First-principles data

Q: What does r2SCAN give for monoclinic Rb5Li6B11O22 [C2]?
A: The lattice constant a is 11.636 Å, the lattice constant b is 7.111 Å, the lattice constant c is 13.756 Å and the cell angle β is 106.98 degrees.

Task: estimate the PBE result for orthorhombic KY(TeO3)2 [Pnma].
Answer: lattice constant a 13.803 Å, lattice constant b 6.057 Å and lattice constant c 8.991 Å
In the lab, it shows a = 13.563, b = 5.991, c = 8.56 Å (298 K, diffraction, on the paper's own axes).